Q: What does GFN1-xTB (tight binding) give for BC8 germanium (-1.5% (110) biaxial strain)?
A: The density of states within about 0.2 eV of the Fermi energy is 0.185 states/eV per atom, the total energy per atom referenced to zero strain is 3.748 meV/atom and the avg. in-plane stress (+ = tension) is -1.762 GPa.

Task: estimate the GW (G₀W₀@PBE) result for M'-yttrium orthotantalate (input structure: Pc, No. 7).
Answer: theoretical direct band gap 6.171 eV
Measurements on YTaO4 (C2/c) find a band gap of 5.0 eV (transmittance).

Task: estimate the PBEsol result for Zr4TiO10 (space group Immm).
Answer: formation energy -3.34 eV per atom

Task: estimate the MACE-MPA-0 (machine-learned potential) result for Ga₄PN₃ (space group No. 215).
Answer: arithmetic mean of the Voigt and Reuss shear moduli 51.83 GPa, polycrystalline Young's modulus (Hill) 131.4 GPa, single-crystal elastic constant C11 140.9 GPa, single-crystal elastic constant C12 70.96 GPa, single-crystal elastic constant C44 67.47 GPa and Poisson's ratio νH in the Hill approximation 0.268

Q: What does rev-vdW-DF2 give for HfSnS₄ (space group No. 156)?
A: The volume is 22.7 Å³ per atom.

Q: What does PBE give for Co₃Cu₂ (space group No. 156) (+2% (0001) biaxial strain)?
A: The volume is 11.6 Å³ per atom.

Task: estimate the r2SCAN result for Ga₂AlAs₂Sb (space group No. 156) (remark: doubtful: the gap is so narrow that the bands may be inverted).
Answer: effective mass of electrons 0.06 m_0

Task: estimate the PBEsol result for D022 Mn₃Ga (space group No. 139).
Answer: unit cell dimension a 3.728 angstrom, lattice constant c 6.948 angstrom, mass density 8.064 g cm⁻³ and mean distance to the closest neighbouring atom 2.548 angstrom
As measured, Mn3Ga (I4/mmm) has a = 3.912, c = 7.097 Å (tetragonal D0_22, 300 K, X-ray diffraction) and a density of 7184 kg/m³ (tetragonal, 300 K, from X-ray cell).

Task: estimate the PBEsol result for TaTi₃Si₄ (space group No. 47) (-3% uniaxial strain parallel to [001]).
Answer: longest Si–X distance (X = first-shell neighbor) 2.882 angstrom and mean lateral strain ε_lat 1.397 %

Task: estimate the LDA result for WMo (space group No. 38) (+0.75% uniaxial strain parallel to [010]).
Answer: density of states within about 0.2 eV of the Fermi energy 0.539 states/eV per atom

Q: What does PBE give for D023 titanium trialuminide?
A: The density of states within about 0.2 eV of the Fermi energy is 0.346 states/eV per atom.

Q: What does r2SCAN+rVV10 give for HfO₂ (hafnium(IV) oxide) (space group No. 137)?
A: The theoretical band gap Eg is 5.21 eV.
When HfO2 (phase not stated) is measured, the band gap is 5.9 eV.

Task: estimate the SCAN result for orthorhombic nickel monogermanide (space group No. 62) (+2% (010) biaxial strain).
Answer: theoretical band gap Eg 0.00 eV

Q: What does PBEsol give for MnO2 (space group Fd-3m) (remark: not the ground state)?
A: The bulk elastic modulus is 111 GPa.
In experiments on MnO2 (pyrolusite, P42/mnm), the bulk modulus is 260 GPa (isothermal).

Task: estimate the PBE result for a freestanding sheet of SnGeSe₄ (under an in-plane biaxial strain of -1.2%).
Answer: min. optical phonon freq. at Γ (imag. as negative) 67.06 1/cm

Task: estimate the PBE result for CrN (chromium(III) nitride) (space group No. 139) (-0.8% uniaxial strain parallel to [110]).
Answer: unit cell dimension a 2.922 angstrom, lattice constant c 4.123 angstrom, mass density 6.226 g cm⁻³, mean distance to the closest neighbouring atom 2.056 angstrom, shortest center-to-vertex distance in the Cr coordination polyhedron 2.056 angstrom and longest Cr–X distance (X = first-shell neighbor) 2.076 angstrom
As measured, unstrained CrN (NaCl type, Fm-3m) has a density of 6.1 g/cm³ (X-ray density, X-ray powder diffraction).

Q: What does r2SCAN give for SnSeO5 (space group Pnma) (remark: doubtful: it includes the strain energy of another functional's geometry)?
A: The formation energy is -0.93 eV per atom.

Task: estimate the PBE result for K₆NbSbSe₈ (space group No. 146).
Answer: formation energy -1.00 eV per atom

Q: What does PBEsol give for Sr₂HfTiO₆ (space group No. 87) (-0.5% (001) biaxial strain) (remark: doubtful)?
A: The hole effective mass mh* harmonically averaged over directions is 1.815 m_0.

Task: estimate the HSE06@PBE result for Al₂S₂Te (space group No. 109) (using the Ga₂S₂Te cell parameters).
Answer: theoretical direct band gap 3.689 eV

Task: estimate the AM05 result for V₂O₅ (divanadium pentoxide) (space group No. 2).
Answer: volume 13.3 Å³ per atom
Experimentally, V2O5 (Pmmn) has a volume of 12.91 Å³/atom (diffraction).

Q: What does PBEsol give for BaSrZrHfO₆ (space group No. 47)?
A: The effective mass of electrons is 0.47 m_0.

Q: What does PBE+D3(BJ) give for Au₂In (space group No. 194) (at p = 15 GPa)?
A: The theoretical band gap Eg is 0.00 eV.

Task: estimate the PBE result for rock-salt zirconium(IV) carbide (+1.5% uniaxial strain parallel to [001]).
Answer: volume 13.2 Å³ per atom
Experimentally, unstrained ZrC (Fm-3m) has a volume of 12.98 Å³/atom (298 K, diffraction).